Simulation summary

We ran DFT-r2SCAN on MnNi5Al (P4/mmm) (remark: not the ground state) and found that its net magnetic moment μ is 0.13 μB per atom.

When Ag8Co (I4/mmm) is calculated with DFT-r2SCAN (remark: not the ground state), the transverse wave speed c_T in a polycrystalline solid is 1.798 km s⁻¹ and the elastic Debye temperature θ_D is 235.5 K.

When Cs3Rb3Bi2 (P3m1) ((0001) plane strained biaxially by -1.6%) is calculated with DFT-HSE06, the average volume per atom is 54.3 Å³/atom.

We ran PBEsol+D3 on BaCuBi (P63/mmc) (remark: doubtful: it includes the strain energy of another functional's geometry) and found that its ΔE_f is -0.52 eV/atom.

When Pd4In3Sn3 (P2/c) is calculated with PET-OMat-S (machine-learned potential), the average volume per atom is 21.3 Å³/atom.

When MnNi6 (R-3m) is calculated with MACE-MPA-0 (machine-learned potential) (remark: without LO-TO splitting), the maximum zone-center phonon frequency (no LO-TO splitting) is 278 cm⁻¹.

As measured, ScCuO2 (P63/mmc) has a volume of 12.77 Å³/atom (100 K, diffraction). We ran DFT-r2SCAN on hexagonal delafossite ScCuO2 and found that its average volume per atom is 12.8 Å³/atom.

When Co4Mo3 (I4/mmm) is calculated with EAM (force field) (remark: doubtful: it relaxed to a cell whose proportions differ from the given one's by over 8%; without LO-TO splitting), the maximum zone-center phonon frequency (no LO-TO splitting) is 248 cm⁻¹.

When Sn3PtS7Te (R3m) (uniaxially strained by +3% along [0001], zero transverse strain) is calculated with HLE17 (remark: doubtful), the average electron effective mass is 0.63 m₀.

When Ru6BSi2 (P-62m) is calculated with DFT-PBEsol, the electronic DOS in a window of about ±0.2 eV centered on the Fermi energy is 0.761 states/eV per atom.

We ran OFR2 on Ni3Sn (P63/mmc) (under 4 GPa) and found that its electronic DOS in a window of about ±0.2 eV centered on the Fermi energy is 0.582 states/eV per atom.

When AlCu6 (C2/m) is calculated with DFT-PBEsol, the ΔE_f is -0.08 eV/atom.